At the r2SCAN+U+rVV10 level, Li2FeI4 (space group P-42m) shows a volume of 34.5 Å³/atom.
At the DFT-r2SCAN level, Co4Ni (space group I4/m) shows a volume of 10.7 Å³/atom.
According to r2SCAN+rVV10, RbHgPuSe3 (space group Cmcm) has a volume of 30.1 Å³/atom.
According to DFT-r2SCAN, Cs2SeO3 (space group P-3m1) has a volume of 25.1 Å³/atom.
According to DFT-r2SCAN, RuPdPt14 (space group P4/mmm) has a volume of 15.2 Å³/atom.
At the r2SCAN+rVV10 level, CsRbSiSe3 (space group C2/m) shows a volume of 34.5 Å³/atom.
Experimentally, Zn2TiO4 (P4322) has a volume of 10.81 Å³/atom (diffraction). At the DFT-r2SCAN level, Zn2TiO4 (space group C2) shows a volume of 10.8 Å³/atom.
At the r2SCAN+rVV10 level, K3NaNp2S6 (space group C2/m) shows a volume of 26.1 Å³/atom.
According to r2SCAN+rVV10, CsLi2SbS4 (space group I-42m) has a volume of 26.3 Å³/atom.
According to DFT-r2SCAN, Sc3RhAg (space group Cmcm) has a volume of 19.4 Å³/atom.
According to r2SCAN+rVV10, La6SbAs2S3 (space group C2/m) has a volume of 28.2 Å³/atom.
At the DFT-r2SCAN level, Ni15PtAl4 (space group P4/mmm) shows a volume of 11.2 Å³/atom.
At the DFT-r2SCAN level, LaRuZnGa2 (space group P4/mmm) shows a volume of 21.2 Å³/atom.
At the r2SCAN+U level, BaBiPuO6 (space group P-31c) shows a volume of 18.2 Å³/atom.
At the DFT-r2SCAN level, Sr2IrIn3 (space group P63/mmc) shows a volume of 25.1 Å³/atom.
At the DFT-r2SCAN level, Cd2Si2As3P (space group C2) shows a volume of 23.2 Å³/atom.
At the DFT-r2SCAN level, Y5Sn3P (space group P63/mcm) shows a volume of 26.8 Å³/atom.
According to r2SCAN+U, MgV4O10 (space group P-1) has a volume of 13.9 Å³/atom.
At the r2SCAN+rVV10 level, AgSb2TeS3 (space group R-3m) shows a volume of 25.7 Å³/atom.
At the r2SCAN+U level, InPu2F8 (space group Cm) shows a volume of 15.8 Å³/atom.
According to DFT-r2SCAN, SmPtSn (space group Pnma) has a volume of 22.6 Å³/atom.
At the r2SCAN+U level, CrSbO4 (space group Cmmm) shows a volume of 10.8 Å³/atom.
At the DFT-r2SCAN level, CrMn4Al3 (space group P4/mmm) shows a volume of 13.8 Å³/atom.
According to DFT-r2SCAN, SrMgPd2Ga (space group I-4m2) has a volume of 20.9 Å³/atom.
At the DFT-r2SCAN level, NaUO2(AsO4) (space group P-1) shows a volume of 16.0 Å³/atom.
According to r2SCAN+rVV10, RbTmSnI6 (space group P312) has a volume of 46.0 Å³/atom.
According to r2SCAN+rVV10, Rb3SrCa2Cl9 (space group P-3m1) has a volume of 31.9 Å³/atom.
At the DFT-r2SCAN level, La7AsN5 (space group Cmcm) shows a volume of 20.9 Å³/atom.
According to DFT-r2SCAN, InRhIrO6 (space group P-31c) has a volume of 11.5 Å³/atom.
According to DFT-r2SCAN, ScZr4In5 (space group P4/mmm) has a volume of 22.0 Å³/atom.
According to r2SCAN+rVV10, NaMn2Te4 (space group R-3m) has a volume of 26.2 Å³/atom.
At the r2SCAN+rVV10 level, C9H13N3O (space group P-1) shows a volume of 8.5 Å³/atom.